Computed values

Se1 Te1 Zn2 (P3m1) | HSE06@PBE | calculated electronic band gap 1.23 eV; vs observed: ZnSe0.5Te0.5 (alloy, F-43m): band gap = 2.3 eV
chalcopyrite CuInSe2 (I-42d), (001) biaxial strain, ε = +2% | SevenNet-l3i5 (machine-learned potential) | volume 25.7 Å3/atom; vs observed: unstrained CuInSe2 (I-42d): volume = 24.29 Å³/atom (diffraction)
cubic BaSnO3 (Pm-3m), +2% biaxial strain in the (111) plane | rigid-ion Morse (force field) | strain-induced change in total energy 10.62 meV/atom | average in-plane normal stress (+ tensile, − compressive) 5.881 GPa
B6 N5 P1 (R32) | rev-vdW-DF2 | volume 10.2 Å3/atom
Fe1 Mn1 Sn4 (I422) | PBE | unit cell dimension a 6.607 Å | unit cell dimension c 5.383 Å | ρ_calc 8.276 g/cm3 | average nearest-neighbour interatomic distance 2.774 Å
Al1 As1 In1 Sb1 (P3m1) | HSE06 | calculated electronic band gap 0.47 eV
Mo1 O6 W1 (Pmm2), (001) biaxial strain, ε = -3% | PBEsol | average in-plane normal stress (+ tensile, − compressive) -12.32 GPa
MgTiO3 (I4/mcm), on the lattice of MgHfO3 | mBJ | calculated electronic band gap 2.91 eV; vs observed: unstrained MgTiO3 (geikielite, R-3): band gap = 3.7 eV
PbFCl-type CaFBr (P4/nmm) | PBEsol | lowest zone-center optical phonon frequency (negative if imaginary) 78.41 1/cm | orientationally averaged electronic relative permittivity ε_r,∞ 3.345 | static refractive index n(0) averaged over directions 1.829 | refractive index difference n_e − n_o -0.082
Mg14CuCoO16 (P4/mmm), -3% biaxial strain in the (001) plane | PBE (remark: doubtful: a reported test of magnetic order or of stability may not show what is said of it) | net spin moment 0.04 μ_B/atom
La1 Mn3 Si2 (P6/mmm) | PBEsol | ρ_calc 6.597 g/cm3 | average nearest-neighbour interatomic distance 2.513 Å | unit cell dimension a 5.325 Å | unit cell dimension c 3.689 Å | mean bond length between the Mn site and its 8 nearest neighbours 2.532 Å
Ti2HfCN2 (P3m1) | PBE+SOC | electronic density of states near the Fermi level (within about 0.4 eV) 0.342 states/eV per atom
Zr2GeSiS2 (P-4m2), -1.6% biaxial strain in the (001) plane | PBEsol | lowest zone-center optical phonon frequency (negative if imaginary) 133.2 1/cm
Pd2Ni2SiGe3 (Pm), -1% biaxial strain in the (001) plane | PBE | maximum first-shell Ni–neighbour separation r_max 3.004 Å | ε_⊥ (normal to the (001) plane) 1.209 %
Fe2Pt3PdNi2 (Pmm2), -0.8% uniaxial strain along [001] | MACE-MPA-0 (machine-learned potential) | strain-induced change in total energy 0.457 meV/atom | uniaxial stress (tension positive) -1.314 GPa
Co1 Cu2 Se4 Sn1 (C2) | HSE06 | net spin moment 0.00 μ_B/atom